* KMo2O4F5 (space group Pnma): HSE06+D3 volume 14.7 Å³/atom
* monoclinic NbCuF$_{8}$ (space group P2$_{1}$/c): r2SCAN+rVV10 volume 13.4 Å³/atom
* tetragonal SnIn$_{2}$MgAs$_{4}$ (space group I$\bar{4}$2m): r2SCAN+rVV10 volume 27.7 Å³/atom
* CsCl-type sodium fluoride: r2SCAN+rVV10 volume 10.7 Å³/atom; vs observed: NaF (Fm-3m): volume = 12.49 Å³/atom (341 K, diffraction)
* monoclinic Ti$_{12}$O$_{25}$ (space group Cm): r²SCAN volume 11.6 Å³/atom
* RbZr4O2N3 (space group R3m): r²SCAN volume 13.3 Å³/atom
* Sc17GaTe9S18 (space group Imm2): HSEsol volume 24.3 Å³/atom
* KLiCuPO4 (space group C2): HSE06 volume 12.1 Å³/atom
* orthorhombic Al$_{2}$Ga$_{2}$Zn$_{5}$Ni$_{8}$Zr (space group Amm2): r²SCAN volume 12.6 Å³/atom
* orthorhombic Nb$_{8}$Mn$_{3}$O$_{16}$ (space group Pmna): r²SCAN volume 12.1 Å³/atom
* orthorhombic ZnMo$_{6}$V$_{2}$Ti$_{2}$Ge$_{3}$C$_{8}$ (space group Aem2): r²SCAN volume 11.7 Å³/atom
* orthorhombic TiGaInO$_{5}$ (space group Pnma): r2SCAN+rVV10 volume 10.8 Å³/atom